First-principles data

According to DFT-PBE, TiNi2Ga2 [I4/mmm] has a mean atomic volume of 13.9 Å^3/atom. According to optB86b-vdW, vacancy-ordered double perovskite cesium hexaiodostannate has a mean atomic volume of 43.4 Å^3/atom. When Cs2SnI6 (Fm-3m) is measured, the volume is 43.67 Å³/atom (293 K, diffraction). According to DFT (r2SCAN), Ca₃Pd₄Tl₄ [I4̄3m] has a mean atomic volume of 25.2 Å^3/atom. At the DFT (r2SCAN) level, YThZr [I4mm] shows a mean atomic volume of 29.1 Å^3/atom. According to DFT (r2SCAN), B2 TaRu [Pm-3m] has a mean atomic volume of 15.8 Å^3/atom. As measured, it has a volume of 16.19 Å³/atom (diffraction). According to DFT-PBEsol, MgZrTa₂O₈ [C2/c] has a mean atomic volume of 11.4 Å^3/atom. At the DFT (r2SCAN) level, NbP5O15 [C2] shows a mean atomic volume of 13.8 Å^3/atom. According to DFT (r2SCAN), Li2SrHfF8 [I-4] has a mean atomic volume of 12.1 Å^3/atom. According to DFT-PBE, NaLiAu [Pnma] has a mean atomic volume of 21.2 Å^3/atom. According to r2SCAN+rVV10, NaAlBr₄ (sodium tetrabromoaluminate) [I4̄2m] has a mean atomic volume of 32.0 Å^3/atom. At the DFT (r2SCAN) level, ZrCd [P4mm] shows a mean atomic volume of 21.8 Å^3/atom. At the r2SCAN+rVV10 level, K4ZnBi2 [R-3m] shows a mean atomic volume of 43.7 Å^3/atom. In experiments on K4ZnBi2 (C2221), the volume is 40.82 Å³/atom (293 K, diffraction). At the DFT (r2SCAN) level, Ta2AuN [P-6m2] shows a mean atomic volume of 14.2 Å^3/atom. At the rev-vdW-DF2 level, AuGaCl₄ [I4/mcm] shows a mean atomic volume of 26.2 Å^3/atom. At the r2SCAN+rVV10 level, Cs₂Se (cesium selenide) [Fdd2] shows a mean atomic volume of 46.0 Å^3/atom. According to HSE06+D3, NaLi₂SF [P4/mmm] has a mean atomic volume of 12.5 Å^3/atom.